First-principles data

Crystal & Space group & Case & Method & Remark & Magnetic moment per atom [μB/atom] & experiment \\
\hline
CaFeOs2C4 & Cmcm & - & PBE & - & 0.00 & - \\
Fe3 Te3 Tl1 & #176 & +2.4% uniaxial strain along [0001] & r2SCAN & - & 1.00 & - \\
ordered CrP0.5As0.5 & #187 & at 3 GPa & PBEsol & - & 1.02 & - \\
Cu1 Fe5 Se6 & #148 & +1.5% biaxial strain in the (0001) plane & PBEsol & - & 0.98 & - \\
fcc erbium & - & +1.6% uniaxial strain along [001] & r2SCAN+D4 & - & 2.84 & unstrained Er (hcp): saturation moment per atom = 9.1 μB (0 K, easy axis 30 degrees from c) \\
sodium manganese dioxide & #2 & -2.4% biaxial strain in the (001) plane & PBEsol & - & 0.00 & - \\
Eu1 Fe1 Mg7 Ru4 & #44 & - & PBE+U & - & 0.32 & - \\
Bi2 Fe1 O6 Sc1 & #146 & -1% biaxial strain in the (0001) plane & PBE+U & - & 0.50 & - \\
Co4 Ni1 Y1 & #187 & - & PBE & - & 0.98 & - \\
MnFeNi6 & P4/mmm & +1% biaxial strain in the (001) plane & PBE & - & 1.25 & - \\
B1 Gd1 O5 Si1 & #152 & - & PBE+U & - & 0.88 & - \\
Fe2 Si9 Sr1 & #15 & - & PBE & - & 0.00 & - \\
Al4 Cu3 Ni1 Ti4 & #6 & -1.5% biaxial strain in the (001) plane & PBE & - & 0.34 & - \\
Al2 Bi1 O6 Ru1 & #146 & - & LAK & - & 0.10 & - \\
Nb3 Se4 Te4 V1 & #156 & +3% biaxial strain in the (10-10) plane & PBE+D3(BJ) & - & 0.07 & - \\
Gd3 La1 S6 & #156 & - & RPBE+U & - & 2.10 & - \\
Ni1 Pt1 & #166 & +1.2% uniaxial strain along [0001] & LDA & - & 0.45 & unstrained Ni0.5Pt0.5 (alloy, Fm-3m): saturation moment per atom = 0.22 μB (average moment per atom) \\
Co3 Cu3 Pt2 & #99 & +5.4% shear strain between [001] and [110] & PBEsol & - & 0.72 & - \\
Cr1 Ga1 Mn2 N1 & #123 & P4/mmm order with 33% unlike pairs & LDA & - & 0.41 & - \\
WVS2Se2 & P3m1 & - & PBE+D3(BJ) & - & 0.13 & - \\
Fe3CoPdNi & Amm2 & - & PBEsol & - & 1.75 & - \\
Ge1 Mn1 Na2 S4 & #121 & -3.6% biaxial strain in the (110) plane, other dimensions held & LDA & - & 0.00 & - \\
thulium nitride & #225 & - & PBE & not the ground state & 0.94 & - \\
KNaFe4As4 & Cmmm & spins alternating (001) planes & PBE & - & 0.18 & - \\